YCo5 in P6/mmm, +1.5% shear strain between [11-20] and [1-100]
functional: GGA-PBEsol
net spin moment: 1.1 Bohr magnetons per atom
expt.: unstrained YCo5 (P6/mmm): saturation moment per atom 1.283 μB (powder, 4.24 K, magnetization in fields up to 70 kOe)

RbNaRhF₆ in P312, trigonal
functional: GGA-PBEsol
net spin moment: 0.1 Bohr magnetons per atom

CrSeS in P3m1, trigonal
functional: SCAN+rVV10
net spin moment: 0.7 Bohr magnetons per atom

CoPt₃Ni₃ in Imm2, orthorhombic, at the lattice parameters of CoAu₃Ni₃
functional: GGA-PBEsol
net spin moment: 0.7 Bohr magnetons per atom

VCo₆Ge in P4/mmm, tetragonal, (001) in-plane biaxial strain of -1.5%
functional: optB88-vdW
net spin moment: 0.5 Bohr magnetons per atom

RhAgP2O8 in C2/m, +2% biaxial strain in the (001) plane
functional: MS-PBEl
net spin moment: 0.1 Bohr magnetons per atom

CaSmPd₂As₂ in P3̄m1, trigonal
functional: GGA-PBEsol
net spin moment: 0.9 Bohr magnetons per atom

Mn₂Cu₉Sb in P4/mmm, tetragonal, at the lattice parameters of Mn₂Ni₉Sb
functional: r²SCAN
net spin moment: 0.7 Bohr magnetons per atom